{"formula": "Ti3Zn", "sg": "Pmm2", "xc": "PBE", "E_f [eV atom⁻¹]": -0.03}
{"formula": "AlN", "sg": "P-6m2", "xc": "PET-OMAD-S (machine-learned potential)", "remark": "doubtful: it includes the strain energy of another functional's geometry", "E_f [eV atom⁻¹]": -1.01, "observed": "AlN (hexagonal, P63mc): formation enthalpy -318 kJ/mol (298.15 K)"}
{"formula": "colquiriite lithium calcium aluminum fluoride", "xc": "PET-MAD-S 1.6 (machine-learned potential)", "E_f [eV atom⁻¹]": -3.88}
{"formula": "Cd2AsBr", "sg": "P-6m2", "xc": "r2SCAN", "E_f [eV atom⁻¹]": -0.37}
{"formula": "NiCu3", "sg": "P-6m2", "xc": "PBEsol", "E_f [eV atom⁻¹]": 0.01}
{"formula": "SnWS2Se2", "sg": "P3m1", "xc": "r2SCAN", "remark": "doubtful: it includes the strain energy of another functional's geometry", "E_f [eV atom⁻¹]": -0.34}
{"formula": "HfZrTi2Se8", "sg": "P2/m", "xc": "r2SCAN+D3(BJ)", "E_f [eV atom⁻¹]": -1.42}
{"formula": "AuPdPtSn", "sg": "F-43m", "xc": "PBE", "E_f [eV atom⁻¹]": -0.22}
{"formula": "Hf2Ti2C3N", "sg": "R3m", "xc": "PET-MAD-S 1.6 (machine-learned potential)", "E_f [eV atom⁻¹]": -1.33}
{"formula": "Pd3Pt3Si2", "sg": "Pmmm", "xc": "PBEsol", "E_f [eV atom⁻¹]": -0.44}
{"formula": "GaN", "sg": "P-6m2", "xc": "PBEsol+D3(BJ)", "remark": "doubtful: it includes the strain energy of another functional's geometry", "E_f [eV atom⁻¹]": 0.20, "observed": "GaN (P63mc): formation enthalpy -130 kJ/mol (a quantity whose measured values have been debated)"}
{"formula": "In3AlN3As", "sg": "P3m1", "xc": "r2SCAN", "remark": "doubtful: it includes the strain energy of another functional's geometry", "E_f [eV atom⁻¹]": -0.25}
{"formula": "Eu2AuIn3", "sg": "Cmcm", "xc": "PBE+U", "E_f [eV atom⁻¹]": -0.56}
{"formula": "NiFe", "sg": "R-3m", "xc": "PBEsol", "E_f [eV atom⁻¹]": 0.01}
{"formula": "HfNb3N4", "sg": "P-6m2", "xc": "PBE", "remark": "doubtful: it includes the strain energy of another functional's geometry", "E_f [eV atom⁻¹]": -1.30}
{"formula": "RhCo6Ni5", "sg": "P3m1", "xc": "PBE", "E_f [eV atom⁻¹]": 0.03}
{"formula": "InBPSb", "sg": "P3m1", "xc": "PBEsol", "E_f [eV atom⁻¹]": 0.14}
{"formula": "KTiSSe", "sg": "Pmm2", "xc": "r2SCAN", "remark": "doubtful: it includes the strain energy of another functional's geometry", "E_f [eV atom⁻¹]": -1.27}
{"formula": "VNbC2", "sg": "P-6", "xc": "r2SCAN", "E_f [eV atom⁻¹]": -0.10}
{"formula": "Pt6PbSi2", "sg": "P-6", "xc": "PET-OMat-S (machine-learned potential)", "E_f [eV atom⁻¹]": -0.40}
{"formula": "Zn3Al2S6", "sg": "R3", "xc": "PBEsol", "E_f [eV atom⁻¹]": -0.92}
{"formula": "B2 TiCu", "sg": "Pm-3m", "case": "input structure in space group P4/mmm", "xc": "PBEsol", "remark": "doubtful: it includes the strain energy of another functional's geometry", "E_f [eV atom⁻¹]": -0.02, "observed": "TiCu (P4/nmm): formation enthalpy -22.25 kJ/mol (calorimetry)"}
{"formula": "Co2RuPtSi8", "sg": "Pmm2", "xc": "PET-OMat-S (machine-learned potential)", "E_f [eV atom⁻¹]": -0.41}
{"formula": "AuCuSnBi", "sg": "P3m1", "xc": "WC", "remark": "doubtful: it includes the strain energy of another functional's geometry", "E_f [eV atom⁻¹]": -0.07}
{"formula": "W4S5Se3", "sg": "Pm", "case": "Pm order with 55% unlike pairs", "xc": "SCAN", "remark": "doubtful: it includes the strain energy of another functional's geometry", "E_f [eV atom⁻¹]": -0.72}
{"formula": "Pt2SSe2Te", "sg": "P3m1", "xc": "PBE+D3(BJ)", "E_f [eV atom⁻¹]": 0.01}
{"formula": "VHf2TaO8", "sg": "Cmm2", "xc": "LAK", "remark": "doubtful: it includes the strain energy of another functional's geometry", "E_f [eV atom⁻¹]": -3.49}
{"formula": "ScInN2", "sg": "Cmmm", "xc": "PBEsol", "E_f [eV atom⁻¹]": -0.91}
{"formula": "AuAgZn2", "sg": "Fm-3m", "xc": "r2SCAN", "E_f [eV atom⁻¹]": -0.15}
{"formula": "Pd3TeSe5", "sg": "P3m1", "xc": "PBE+D3(BJ)", "E_f [eV atom⁻¹]": -0.30}
{"formula": "MoNi2Cu", "sg": "Fm-3m", "xc": "PBEsol", "E_f [eV atom⁻¹]": 0.09}
{"formula": "copper(I) oxide", "sg": "Cmcm", "xc": "r2SCAN", "E_f [eV atom⁻¹]": -0.39, "observed": "Cu2O (cubic, Pn-3m): formation enthalpy -166.7 kJ/mol (298 K)"}